Calculated properties

AuTiZr in Imma, no. 74, cell parameters taken from ZrTiIr; HSE; average DOS within approximately ±0.2 eV of the Fermi level 0.989 states/eV per atom
rock-salt CaO, ε_biax = -0.8% in the (111) plane; HSE; calculated band gap 5.24 eV [lab value: unstrained CaO (Fm-3m): band gap 7.0 eV]
InPdRuMg in F4̄3m, no. 216, ε_biax = -0.8% in the (111) plane; PET-OMAD-S (machine-learned potential) (remark: without LO-TO splitting); top zone-centre optical mode 286 cm^-1
AgZn2AlTe4 in I-42m, at 1.5 GPa; r²SCAN; calculated band gap 1.70 eV
W2GeSi3 in P4/mmm; GGA-PBEsol; room-temperature resistivity 13.7 μΩ·cm
ZrTiPt2Si2 in P-4m2, -2.4% biaxial strain in the (100) plane, other dimensions held; HSE; calculated direct band gap 1.776 eV
Mo₃Ge in P4/mmm, no. 123; GGA-PBEsol; atomic volume 14.9 Å³/atom
Zn₃Ni₃Si in R3̄m, no. 166, cell parameters taken from Ni₃Zn₃Ga; GGA-PBEsol; highest spin moment of any atom 0.000 μB